Q: What does r²SCAN+rVV10 give for Cl6CsKNp (space group P-31c)?
A: The magnetic moment at the Np site is 2.86 μ_B.

Task: estimate the r²SCAN+U result for MnNiO6Y2 (space group C2/m).
Answer: magnetic moment at the Ni site 1.64 μ_B and magnetic moment at the Mn site 2.71 μ_B
In the lab, MnNiO6Y2 (P21/c) shows an ordered moment of 1.77 μB (for Ni, 10 K, neutron powder diffraction) and an ordered moment of 3.12 μB (for Mn, 10 K, neutron powder diffraction).

Q: What does r2SCAN give for Al2InNi9 (space group P4/mmm)?
A: The magnetic moment at the Al site is -0.03 μ_B.

Q: What does r²SCAN+U give for Cs2CuNi3F12 (space group R-3m)?
A: The magnetic moment at the Cu site is -1.18 μ_B and the magnetic moment at the Ni site is 1.50 μ_B.

Task: estimate the r2SCAN result for Ba4CuGa4 (space group P42/nmc).
Answer: magnetic moment at the Ba site 0.05 μ_B

Q: What does r²SCAN+U give for Ba3Mn2O9Pu (space group P-3m1)?
A: The magnetic moment at the Mn site is 3.02 μ_B and the magnetic moment at the Pu site is 3.17 μ_B.

Task: estimate the r2SCAN result for NaO7P2Yb (space group P2_1/c).
Answer: magnetic moment at the Yb site 0.95 μ_B

Q: What does r²SCAN+U give for Cs2CeCl5 (space group Pnma)?
A: The magnetic moment at the Ce site is 0.99 μ_B.

Task: estimate the r²SCAN+U result for Br8Pu2Tl3 (space group C2/m).
Answer: magnetic moment at the Pu site 5.19 μ_B

Q: What does r²SCAN+U give for Cl6CsKPu (space group Cc)?
A: The magnetic moment at the Pu site is 3.86 μ_B.

Task: estimate the r2SCAN result for Ba6In2N (space group Fm-3m).
Answer: magnetic moment at the Ba site 0.05 μ_B, magnetic moment at the In site 0.36 μ_B and magnetic moment at the N site 0.05 μ_B

Q: What does r²SCAN+U give for pyrochlore Mn2O7Sc2?
A: The magnetic moment at the Mn site is 2.64 μ_B.

Task: estimate the r²SCAN+U result for Al2O5V (space group Cmcm).
Answer: magnetic moment at the V site 0.79 μ_B

Q: What does r2SCAN give for LiSe4V2 (space group C2/m)?
A: The magnetic moment at the V site is 1.61 μ_B.

Task: estimate the r2SCAN result for BaNi2P2Sr (space group P-3m1).
Answer: magnetic moment at the Ni site 0.10 μ_B

Q: What does r²SCAN+rVV10 give for Cl6HgRuTl (space group C2)?
A: The magnetic moment at the Ru site is 0.71 μ_B.

Task: estimate the r2SCAN result for AuLa5Pd2 (space group I4/mcm).
Answer: magnetic moment at the Pd site 0.03 μ_B

Q: What does r2SCAN give for CrMn2Ni9 (space group P4/mmm)?
A: The magnetic moment at the Cr site is 2.30 μ_B and the magnetic moment at the Mn site is 3.56 μ_B.

Task: estimate the r2SCAN result for Am6O12U (space group R-3).
Answer: magnetic moment at the U site 0.94 μ_B and magnetic moment at the Am site 5.24 μ_B

Task: estimate the r²SCAN+U result for CoLi8O6 (space group P6_3cm).
Answer: magnetic moment at the Co site 2.99 μ_B

Q: What does r2SCAN give for CrFeGaMn (space group F-43m)?
A: The magnetic moment at the Cr site is -2.96 μ_B, the magnetic moment at the Mn site is 3.41 μ_B and the magnetic moment at the Fe site is -0.19 μ_B.

Q: What does r²SCAN+rVV10 give for Cl8NpRbZn2 (space group R-3)?
A: The magnetic moment at the Np site is 3.70 μ_B.

Q: What does r²SCAN+rVV10 give for Br6CaNaPu (space group P-31c)?
A: The magnetic moment at the Pu site is 4.80 μ_B.

Task: estimate the r²SCAN+rVV10 result for Cl6CsCuRh (space group C2).
Answer: magnetic moment at the Cu site 0.58 μ_B and magnetic moment at the Rh site 0.03 μ_B